Calculated properties

When AlB2-type CrB2 (P6/mmm) is calculated with DFT-r2SCAN, the D(E) averaged from about 0.2 eV below to about 0.2 eV above E_F is 0.366 states/eV per atom, the Fermi velocity averaged over the Fermi surface is 3.444 10⁵ m/s, the spin polarization near E_F is 66.70 % and the largest atomic spin magnetic moment is 2.175 Bohr magnetons. When it is measured, the ordered moment is 0.5 μB (hexagonal C32 (AlB2-type), single crystal, for Cr, neutron scattering).